Calculated properties

r2SCAN run on La2RhAu (space group P21/m) finished: G = 18 GPa, E = 49 GPa
r2SCAN run on Ru3YB2(11-21) (space group P6/mmm, No. 191) finished: surface formation energy = 2.26 J/m^2
Boltzmann equation in r²SCAN run on HgCu2SiSe3S (space group Cm, No. 8) finished: off-diagonal share of κ_lat at 300 K with the r2SCAN meta-GGA = 8.10 %, max-to-min anisotropy ratio of the phonon thermal conductivity at 300 K from r²SCAN BTE calculations = 1.35, κ_lat along the lowest-conductivity axis (T = 300 K, BTE, r²SCAN) = 1.01 W/(m K), mean phonon Γ/ω (r2SCAN, 300 K) = 4.2 %, κ_l,avg (300 K, phonon BTE, r2SCAN) = 1.24 W/(m K)
AMSET without the carriers' screening of phonons (r²SCAN's bands fitted to HSE06's, with spin-orbit coupling) run on LiGe3SbTe5 (space group R3m, No. 160), temperature: 600, bands: hse06, carriers: holes, doping: 19 finished: polar optical phonon (POP) fraction of intrinsic hole scattering at 600 K = 82 %, 1/τ_POP (holes, pure crystal, 600 K) = 84.6 per ps, σ (p = 10¹⁹ cm⁻³, 600 K, AMSET) = 66 S/cm, S (AMSET, p = 10¹⁹ cm⁻³, T = 600 K) = 323 μV K⁻¹
HSEsol run on Rh2CdO4 (space group Fd-3m, No. 227) finished: calculated direct gap E_g^dir = 2.72 eV, mass density = 7.77 g/cc, signed distance to the hull of all other phases (positive above) = -95 meV/atom
r2SCAN run on Be2Co3B (space group Cmmm, No. 65) (remark: metallic, and in good metals electrons carry most of the heat) finished: average sound velocity v_m = 5.22 km/s, highest acoustic velocity v_max over all propagation directions = 8.21 km/s, lowest elastic wave velocity along any direction = 4.63 km/s, longitudinal acoustic impedance of the polycrystalline aggregate = 56.9 MRayl, minimum lattice thermal conductivity at 300 K (Cahill model) = 1.69 W/(m K)
r²SCAN, from the optical spectrum run on CoRu6Si (space group P4/mmm) finished: conduction-electron plasma energy = 4.34 eV
r²SCAN+D4 run on PtSeS (space group P3m1, No. 156) finished: E_exf = 21.4 meV/Å^2
r2SCAN run on calcium ferrite (space group Pnma, No. 62) finished: bulk elastic modulus = 178 GPa; vs measured: bulk modulus 159 GPa (single crystal, single-crystal X-ray diffraction under pressure)
r2SCAN run on TaNb2C2 (space group R-3m) finished: bulk elastic modulus = 264 GPa
r²SCAN+rVV10 run on 3R-molybdenum disulphide finished: G = 39 GPa, E = 96 GPa; vs measured: MoS2 (phase not stated): Young's modulus 270 GPa (single and few-layer)
Boltzmann equation in r²SCAN, with Au's mass set to 63.5 run on AuLuO2 (space group R-3m, No. 166), temperature: 300, mass of: Au, mass: 63.5 finished: coherence fraction κ_C/(κ_P + κ_C) at 300 K from r2SCAN BTE calculations with one element's mass modified = 1.02 %, four-phonon scattering fraction for heat-carrying modes at 300 K from the Boltzmann transport equation with r2SCAN and an altered atomic mass for one element = 24.7 %, phonon MFP at 50% κ_L accumulation at 300 K from the r2SCAN BTE with the atomic mass of one element modified = 177.1 nm, κ_L along a at 300 K (BTE, r2SCAN, one element's mass modified) = 11.61 W/(m K), r2SCAN lattice thermal conductivity κ_lat in the b direction at 300 K from the Boltzmann transport equation with one element's mass altered = 11.61 W/(m K), r²SCAN Boltzmann transport lattice thermal conductivity κ_lat along c at 300 K with an artificial mass for one element = 11.61 W/(m K)
PBEsol run on Zn2NI (space group Pnma, No. 62), temperature: 300 finished: PBEsol phonon thermal conductivity in the c direction at 300 K from the Boltzmann transport equation = 1.32 W/(m K)
r²SCAN, from the optical spectrum run on Pt2Fe (space group I4_1/amd, No. 141) finished: conduction-electron plasma energy = 4.30 eV
r2SCAN run on chalcopyrite copper gallium disulfide finished: high-frequency dielectric constant ε_∞ (r2SCAN) = 7.39; vs measured: electronic permittivity 6.15 (298 K)
HSE06 run on Y2GaTe (space group Cmcm) finished: volume = 26.4 A^3/atom
r²SCAN+rVV10 run on Pb2Te3 (space group C2/c, No. 15) finished: bulk elastic modulus = 31 GPa
r²SCAN+rVV10 run on SnPb4Te5 (space group R-3m, No. 166) finished: bulk elastic modulus = 45 GPa
r²SCAN+D4 run on tetraphosphorus triselenide (space group Pnma, No. 62) finished: total magnetic moment per atom = 0.00 μB per atom
r²SCAN+rVV10 run on Cu2MgSiSeS3 (space group Pmn21) finished: bulk elastic modulus = 79 GPa
Boltzmann equation in PET-MAD, on a structure that the potential relaxed and DFT didn't run on magnesium silicon nitride (space group Pna2_1, No. 33), temperature: 300 finished: mean lattice thermal conductivity κ_L at 300 K (BTE, machine learning potential) = 48.55 W/(m K), phonon thermal conductivity in the direction of highest conductivity at 300 K from Boltzmann transport calculations with an ML potential = 49.79 W/(m K), phonon thermal conductivity κ_ph in the direction where it is lowest, from the Boltzmann equation with an ML potential at 300 K = 46.38 W/(m K), max/min LTC anisotropy at 300 K (MLIP-BTE) = 1.07, Tr(κ_L)/3 of the isotope-pure crystal at 300 K from the phonon Boltzmann equation with an ML interatomic potential = 50.61 W/(m K), phonon ⟨Γ/ω⟩ at 300 K (MLIP, BTE) = 0.47 %
r²SCAN, Reuss's bound at 300 K run on hafnium germanate (space group I4_1/a, No. 88) finished: B_R (300 K, r2SCAN) = 227.1 GPa; vs measured: bulk modulus 242 GPa (high-pressure angle-dispersive powder X-ray diffraction)
r2SCAN run on Ga6S7 (space group P2_1/m, No. 11) finished: volume = 20.1 A^3/atom
r2SCAN run on caesium ruthenate (space group Pnma, No. 62) finished: site magnetic moment (max.) = 0.79 μB, μ_0M = 0.00 T, lowest energy among non-FM spin configurations, referenced to FM = -3 meV per magnetic atom